Calculated properties

According to r2SCAN+U, triclinic Ca2Fe3O8 in P1 has an atomic volume of 11.9 Å^3/atom.
At the HSE06 level, tetragonal Rb4Au2O in I4/mmm shows a calculated electronic band gap of 1.30 eV.
According to PBE, orthorhombic CsGdZnSe3 in Cmcm has a ρ_calc of 5.15 g/cm^3, an energy above the convex hull of competing phases of -35 meV per atom and a cohesion energy of 3.66 eV/atom. In the lab, it shows a density of 5.439 g/cm³ (orthorhombic, 153 K, X-ray density).
According to r2SCAN+rVV10, monoclinic BaSr3SbI5 in P2/m (remark: the crystal is unstable) has an energy required to release solid I of 2.77 eV/atom.
At the HSE06 level, monoclinic Na3BiSnO5 in C2/m shows a calculated electronic band gap of 3.60 eV.
According to r2SCAN, orthorhombic BeB2C2 in Pmmn has a ρ_calc of 2.33 g/cm^3 and a cohesion energy of 6.43 eV/atom.
According to PBE, AuCu3-type ScIn3 has a ρ_calc of 6.92 g/cm^3, an energy above the convex hull of competing phases of -27 meV per atom, a cohesion energy of 3.07 eV/atom and a N(E_F) of 0.57 per eV per atom.
According to r2SCAN, orthorhombic CuCoSnS4 in Imma has a ΔE_f of -0.49 eV/atom.
At the r2SCAN level, CsNiO in Cmcm shows a ΔE_f of -1.04 eV/atom.
According to r2SCAN+rVV10, VSe in P4/nmm has a magnetic moment per atom of 0.00 μ_B/atom.
According to r2SCAN, tetragonal Hf2Os2Ir4B in I4/mmm has a calculated electronic band gap of 0.00 eV.
At the r2SCAN+U level, rhombohedral Na2MgGaF6 in R-3 shows a ρ_calc of 3.40 g/cm^3 and an energy above the convex hull of competing phases of 232 meV per atom.
According to r2SCAN, orthorhombic Th4Pa3Ru3 in Pnma has an atomic volume of 25.6 Å^3/atom.
According to r2SCAN+rVV10, monoclinic TlCrO2 in P2_1/m has a magnetic moment per atom of 0.00 μ_B/atom.
At the PBE level, triclinic GeO2 in P1 shows a ρ_calc of 2.32 g/cm^3, an energy above the convex hull of competing phases of 158 meV per atom and a cohesion energy of 4.76 eV/atom. Experimentally, GeO2 (amorphous, vitreous) has a density of 3.637 g/cm³ (298 K). Experimentally, GeO2 (phase not stated) has a cohesive energy of 340.9 kcal/mol (atomization energy per formula unit).
According to r2SCAN, orthorhombic Pd4CuHg2Sn in Cmmm has a magnetic moment per atom of 0.00 μ_B/atom.
At the r2SCAN level, monoclinic AlSi2P5 in Cm shows a ρ_calc of 2.92 g/cm^3, an energy above the convex hull of competing phases of 41 meV per atom, a cohesion energy of 4.00 eV/atom and a N(E_F) of 0.04 per eV per atom.
At the r2SCAN+U level, tetragonal SrAcMnFeO6 in P4/nmm shows an atomic volume of 11.9 Å^3/atom.
At the r2SCAN+rVV10 level, monoclinic Hg6B8O15 in C2/c shows a magnetic moment per atom of 0.00 μ_B/atom.
At the r2SCAN+rVV10 level, orthorhombic Ca2Ge shows a shear modulus of 24 GPa and a Young's modulus of elasticity of 61 GPa.
At the r2SCAN+D4 level, monoclinic Ga2S3 in Cc shows an atomic volume of 21.5 Å^3/atom. Experimentally, Ga2S3 (Cc) has a volume of 21.34 Å³/atom (294 K, diffraction).
At the PBE level, tetragonal LiGaO2 in P4/mmm shows a calculated electronic band gap of 0.83 eV. Measurements on LiGaO2 (Pna21) find a band gap of 5.2 eV.
At the PBE level, tetragonal PrNi2Ge2 in I4/mmm shows a shear modulus of 48.6 GPa and a Young's modulus of elasticity of 127 GPa.
At the r2SCAN level, tetragonal Ni4Be2GaSi in P4/mmm shows an atomic volume of 10.1 Å^3/atom.
According to r2SCAN, rhombohedral LiMg7Si3P in R3m has a ρ_calc of 1.97 g/cm^3 and a cohesion energy of 2.92 eV/atom.
According to r2SCAN+U, by a search for non-collinear orders, trigonal Na3MnGaO3F2 in P3m1 has a net magnetisation with non-collinear spins allowed of 0.00 μB per formula unit.
At the PBE level, MoP6 in P2/m shows a magnetic moment per atom of 0.00 μ_B/atom.
At the r2SCAN level, monoclinic SrTaF7 in P2_1/m shows a ρ_calc of 5.66 g/cm^3, an energy above the convex hull of competing phases of -102 meV per atom and a cohesion energy of 5.60 eV/atom.
According to r2SCAN+U, NaW2O6 in I4mm has a ΔE_f of -2.15 eV/atom.
At the HSE06 level, sulvanite-type Cu3TaSe4 in P-43m shows a calculated electronic band gap of 2.48 eV. As measured, it has a band gap of 2.35 eV.
According to r2SCAN, tetragonal LaSbOSe2 in P-42m has a magnetic moment per atom of 0.00 μ_B/atom.
At the HSE06 level, trigonal CaMgMnBi2 in P-3m1 shows a ΔE_f of -0.58 eV/atom.